hexagonal AgSrAs (P63/mmc) by r²SCAN => net magnetic moment μ 0.0 μ_B/atom
ZnGaON (Pmc21) by r²SCAN => V/N 12 Å^3/atom
triclinic V7O13 (P1) by r2SCAN+U => formation energy -2.5 eV atom⁻¹; vs experiment: V7O13 (P-1): formation enthalpy -4811.5 kJ/mol (298 K)
cobalt blue (CoAl2O4), transition: Néel by HSE06 fit to orders => MFA antiferromagnetic ordering temperature T_N by total-energy mapping with the HSE06 hybrid functional 24 K, Curie-Weiss temperature from HSE06 energy mapping -52 K, magnon band width W_mag (HSE06 fit to spin configurations) 3 meV, magnon velocity from HSE06 energy mapping 0.3 km/s; vs experiment: Curie-Weiss temperature -89 K (spinel, 4% inversion)
orthorhombic Mn5Ge (Cmmm) by revTPSS => V/N 12 Å^3/atom
MgNi2Sn (Fm-3m) by r²SCAN => V/N 14 Å^3/atom; vs experiment: volume 14.17 Å³/atom (diffraction)
monoclinic ordered Na0.5Li0.5FeSi2O6 (C2) by r2SCAN+U => calculated band-gap energy 2.9 eV
BaCa2Si3O9 (P-1) by r2SCAN+rVV10 => bulk modulus B 91 GPa
Ba3Al2Ge2 (Immm) by r²SCAN => net magnetic moment μ 0.0 μ_B/atom
orthorhombic CoK3Br5 (Pnma) by r2SCAN+U+rVV10 => largest atom-resolved magnetic moment 2.57 μB, net magnetization 0.00 T, energy gain of the FM state over the most stable alternative spin configuration -1 meV per magnetic atom
Nb6Sn5 (Immm), (101) surface by r²SCAN => electron work function 4.1 eV
hexagonal V3GeC2 (P63/mmc), double counting: fixed, bands: r2scan, kelvin: 600 by r2SCAN+DMFT at 600 K with a fixed double counting => DMFT magnetic-ion character of the band-edge states (lesser of the two edge values, 0 if there is no gap or a broad band defines it) 0.00 %
orthorhombic Nb2LiO5 (Cmcm) by PBEsol+DMFT at 600 K => DMFT magnetic-ion character of the band-edge states (lesser of the two edge values, 0 if there is no gap or a broad band defines it) 0.00 %
monoclinic Hf2Ag3F14 (C2/m) by r²SCAN => largest atom-resolved magnetic moment 0.62 μB, net magnetization 0.00 T, energy gain of the FM state over the most stable alternative spin configuration -96 meV per magnetic atom
orthorhombic SrGeSe2 (Pmc21) by r2SCAN+rVV10 => V/N 26 Å^3/atom
double perovskite In2MnNiO6, transition: Curie by HSE06 fit to orders, Monte Carlo => Curie temperature from HSE06 energy mapping 74 K
tetragonal AlFeSr2O6 (P4/mmm) by r2SCANh (remark: the magnetic order is undecided) => largest atom-resolved magnetic moment 2.91 μB, net magnetization 0.42 T, energy gain of the FM state over the most stable alternative spin configuration 28 meV per magnetic atom
triclinic Fe2B2O5 (iron pyroborate) (P-1) by the RPA on the spins' coupling (on r2SCAN+U's orbitals) (remark: too small to rank the orders) => FM stabilisation energy in the random-phase approximation (RPA) -3 meV per magnetic atom
orthorhombic AlFe2Ho (Pmma) by r²SCAN (remark: 4f levels left out) => calculated band-gap energy 0.0 eV
orthorhombic Al2CaSe2S2 (Ama2) by r²SCAN => V/N 24 Å^3/atom
realgar (arsenic(II) sulfide) (P21/c) by HSE => calculated direct gap Eg^dir 2.46 eV
perovskite TiYO3 by r²SCAN => calculated direct gap Eg^dir 0.29 eV; vs experiment: band gap 1.0 eV (perovskite, Mott insulator)
hexagonal PbPdZr(10-12) surface (P63/mmc) by r²SCAN => surface energy γ 1.1 J m-2
triclinic Li2Rb2SiO4 (P-1) by r²SCAN => mass density 3.60 g cm⁻³, ΔE vs. competing phases -18 meV/atom, cohesive energy of the solid 4.69 eV atom⁻¹